First-principles data

[EAM (force field)] Au (Fm-3m), neutral Au vacancy, 27-atom cell, from the pure elements: formation energy = 1.1 eV [measured: Au (fcc, Fm-3m): vacancy formation energy 0.94 eV (monovacancy, quenching)]
[DFT (PBE)] GdRuPdSi2 (I-4m2), (100) surface, 4.1 Å film: work function = 4.1 eV
[MEAM (force field)] rhombohedral intermetallic CoPt(11-20) slab (R-3m), 6.6 Å film: surface energy = 2.3 J/m2
[optB88-vdW] Bi2Sb2S3Te3, neutral Te vacancy (site 1 of 3) in a sheet, 20-atom cell, from the pure elements (remark: doubtful: it includes the strain energy of another functional's geometry): formation energy = 1.6 eV
[DFT (PBEsol)] orthorhombic intermetallic Fe2CoNi(001) slab (Cmcm), 6.1 Å film: density of states within about 0.2 eV of the Fermi level = 0.887 states/eV per atom, spin polarisation near the Fermi level = -60.81 %, largest spin moment on one atom = 2.856 μB
[DFT (PBEsol)] ScRh3B (R-3m), C substituting for B, 1 in 7: density of states within about 0.4 eV of the Fermi level = 0.495 states/eV per atom
[PET-MAD-S 1.6 (machine-learned potential)] hexagonal molybdenum phosphide MoP(11-20) slab (P-6m2), 9.7 Å film: surface energy = 2.5 J/m2
[WC] full-Heusler Ni2MnSb(110) slab, 4.2 Å film (remark: doubtful: it includes the strain energy of another functional's geometry): surface energy = 1.2 J/m2
[DFT (LDA)] monoclinic vanadium tin selenide VSnSe4 (P2/m), nanosheet, 1 layer: density of states within about 0.2 eV of the Fermi level = 0.502 states/eV per atom, spin polarisation near the Fermi level = 54.04 %, largest spin moment on one atom = 1.154 μB
[rSCAN] ZrSiTe (P4/nmm), (100) surface, 7.4 Å film: computed band gap = 0.0 eV
[DFT (PBEsol)] hexagonal intermetallic BiPd(10-10) slab (P63/mmc), 14.7 Å film: density of states within about 0.2 eV of the Fermi level = 0.610 states/eV per atom
[DFT (PBE)] trigonal Al3As2Sb(11-20) slab (P3m1), 6.2 Å film: ionization potential = 5.1 eV
[PBEsol+D3] monoclinic GeSi2N4(010) slab (P21/m), 4.4 Å film: computed band gap = 0.7 eV
[DFT (PBEsol)] Ag2AuSn (P3m1), Cd substituting for Ag (next to 9 Ag and 3 Sn), 5.56% Cd: lattice constant a = 3.033 Å, lattice constant c = 9.510 Å, mean distance from the doped site to its 12 nearest neighbours = 3.040 Å, change in volume per atom = 0.704 %
[DFT (PBEsol)] rhombohedral Ti2CN(10-10) slab (R-3m), 4.3 Å film: density of states within about 0.2 eV of the Fermi level = 0.561 states/eV per atom
[r2SCAN+rVV10] rhombohedral zinc chloride ZnCl2 (R-3m), nanosheet, 4 layers: ionization potential = 8.2 eV
[DFT (PBEsol)] cubic intermetallic ScAg2Al (Fm-3m): lattice constant a = 6.509 Å, density = 6.929 g/cm³, mean distance to the nearest neighbour = 2.819 Å, shortest distance between two atoms = 2.819 Å [measured: a = 6.564 Å]
[optB88-vdW] trigonal tantalum tin sulfide TaSn4S10 (P-3m1): density of states within about 0.4 eV of the Fermi level = 0.172 states/eV per atom
[PBE+D3(BJ)] TiMoS4 (P-6m2), P substituting for S (next to 3 Ti), 1 in 16: substitution energy = 2.3 eV
[DFT (PBEsol)] tetragonal chromium iron arsenide CrFeAs(100) slab (P4/nmm), 7.1 Å film (remark: doubtful): density of states within about 0.2 eV of the Fermi level = 0.949 states/eV per atom, spin polarisation near the Fermi level = -15.45 %, largest spin moment on one atom = 2.718 μB
[PBE+D3(BJ)] Bi2Sb4Te9 (C2/m) (remark: doubtful: the gap is so narrow that the bands may be crossed or inverted): computed smallest direct gap = 0.046 eV
[SevenNet-l3i5 (machine-learned potential)] rutile VO2(001) slab (P42/mnm), 5.6 Å film: surface energy = 1.1 J/m2
[PBE+D3(BJ)] trigonal MoWSSe3 (P3m1), Nb dopant on a W site (next to 6 Se), 16.7% Nb (remark: doubtful): net spin moment of the cell = 0.178 μB, largest spin moment on one atom = 0.030 μB
[revPBE] monoclinic sodium bismuth oxide NaBiO2(001) slab (C2/c), 4.8 Å film: electron affinity = 2.1 eV